crystal; symmetry; system; theory; remark; result; lab value
MgCdZn₄O₆; Cm, no. 8; -; PBE; -; heat of formation -1.5 eV per atom; -
chalcopyrite AgGaS₂(110) surface; -; film thickness 14.0 Å; PBEsol; -; ionization potential 5.9 eV; -
Ga₄Al₂P₅N; C2, no. 5; Zn_{Al}, 1 out of 6; r2SCAN; -; substitution energy E_sub 1.8 eV; -
L12-ordered Fe₃Pt(111) surface; -; film thickness 6.5 Å; PBEsol; doubtful: it includes the strain energy of another functional's geometry; specific surface energy 2.3 J m-2; -
ZrGe; Fm-3m; (001) surface, 16.2 Å film; LDA; -; calculated electronic band gap 0.0 eV; bulk ZrGe (Pnma): band gap 0 eV (metallic, no gap)
AgCuAl₃(11-20) surface; P3m1, no. 156; film thickness 4.2 Å; PBEsol; -; average DOS within approximately ±0.2 eV of the Fermi level 0.338 states/eV per atom; -
Sc2SeTe2; R-3m; sheet, 2 layers; LDA; -; work function 5.4 eV; -
Li₃Au; Fm-3m, no. 225; -; MS2; -; average DOS within approximately ±0.4 eV of the Fermi level 0.321 states/eV per atom; -
Zr₃SiO₈; P-43m, no. 215; vanadium-on-silicon substitution, 1 out of 4; PBEsol; -; "total magnetization of the cell 1 Bohr magnetons; highest spin magnetic moment among all atomic sites 0.928 Bohr magnetons"; -
CdZn3S2Se2; P3m1; -; PET-OMat-S+D3(BJ) (machine-learned potential); -; atomic volume 22 Å3/atom; -
Sc₇AlN₈; Cmmm, no. 65; neutral Al_{Sc} (site 3 of 3), 32-atom supercell, elemental reference states; LDA; -; energy of formation 2.2 eV; -
Ge₂SSe; P2₁/m, no. 11; -; rev-vdW-DF2; -; orientationally averaged effective hole mass (harmonic average) 0.476 m_e; -
NaGe₃P₃; Pmc2₁, no. 26; -; HSE06@PBE; -; "calculated maximum gap around the Fermi energy 1.625 eV; calculated HOMO-LUMO energy gap ΔE_HL 1.625 eV"; band gap 2.06 eV (powder, diffuse reflectance)
Mn3Fe3Si2; R3m; Sb substituting for Si (next to 6 Fe and 2 Mn), 1 in 8; r2SCAN; -; "average DOS within approximately ±0.4 eV of the Fermi level 0.862 states/eV per atom; near-E_F spin polarization -16.03 %; total magnetization of the cell 54.4 Bohr magnetons; highest spin magnetic moment among all atomic sites 2.733 Bohr magnetons"; -
ZnCl₂; R-3m, no. 166; 2D form, 1 monolayer; HSE06@PBE; -; ionization potential 8.9 eV; -
MgZnO₂(100) surface; Ama2, no. 40; film thickness 11.5 Å; PBE; -; ionization potential 5.6 eV; -
Cu2SnS3; Cc; (010) surface, 17.2 Å film; PBE+D3; -; ionization potential 4.9 eV; Cu2SnS3 (Cc): ionisation energy 5.18 eV (powder, photoemission yield spectroscopy)
BiSbSe₃; R3m, no. 160; 2D form, 3-layer-thick film; PBE+D3(BJ); doubtful; electron affinity (EA) 5.0 eV; -
AuIn₄; Ccce, no. 68; -; PBEsol; -; "cell parameter a 6.264 Å; cell length b 12.07 Å; lattice parameter c 6.377 Å; density 9.037 g/cm^3; mean NN distance 2.830 Å; shortest interatomic distance 2.830 Å"; -
Cs2SiF6; Fm-3m; (110) surface, 12.5 Å film; PBEsol; -; calculated electronic band gap 6.6 eV; -
LaCu2Ge2; I4/mmm; Au substituting for Cu, 1 in 10; r2SCAN; -; "cell parameter a 4.241 Å; lattice parameter c 10.21 Å; average nearest-neighbor distance at the 4-coordinate dopant site 2.574 Å; atomic volume change ΔΩ/Ω_0 1.606 %"; -
GaVC₂(11-20) surface; P6₃mc, no. 186; film thickness 6.6 Å; revPBE; -; electron affinity (EA) 3.5 eV; -
MoWS4; P-6m2; neutral S-on-Mo antisite, 24-atom cell; GFN1-xTB (tight binding); doubtful: it relaxed to a cell whose proportions differ from the given one's by over 8%; "calculated maximum gap around the Fermi energy 0.398 eV; calculated HOMO-LUMO energy gap ΔE_HL 0.064 eV"; undoped MoWS4 (alloy, P63/mmc): band gap 1.4 eV (photoluminescence at ambient conditions)
Fe2Pt2NiPd; P1; -; EAM (force field); -; bulk modulus 199 GPa; -
Bi₂Te₂S; R-3m, no. 166; 2D form, 3-layer-thick film; LDA; -; calculated minimum vertical band gap 0.376 eV; bulk Bi2Te2S (R-3m): band gap 0.22 eV (polycrystal, from the Seebeck coefficient against temperature)
TiVGe₂Si₂; C2, no. 5; -; revPBE; doubtful: it includes the strain energy of another functional's geometry; heat of formation -0.3 eV per atom; -
NaLiS2; P3m1; neutral S-on-Li antisite (site 2 of 4), 48-atom cell; PBE; -; "total magnetization of the cell 1 Bohr magnetons; highest spin magnetic moment among all atomic sites 0.293 Bohr magnetons"; -
LiIrGa₂; I4/mmm, no. 139; Pd_{Ir}, biaxial ε_∥ = +1.5% on (001), 25% Pd; PBEsol; -; average DOS within approximately ±0.4 eV of the Fermi level 0.366 states/eV per atom; -
Ti; P6/mmm; (11-20) surface, 6.9 Å film; r2SCAN; -; work function 4.4 eV; Ti (P63/mmc): work function 4.3 eV (approximate value)
Si₅C(11-20) surface; P3m1, no. 156; film thickness 7.2 Å; MEAM (force field); -; specific surface energy 1.9 J m-2; -
KNaF₂(11-20) surface; R-3m, no. 166; film thickness 8.7 Å; HSE06@PBE; -; calculated electronic band gap 6.8 eV; -
BiSbS₂Te; P2/m, no. 10; -; LDA; -; atomic volume 26 Å3/atom; -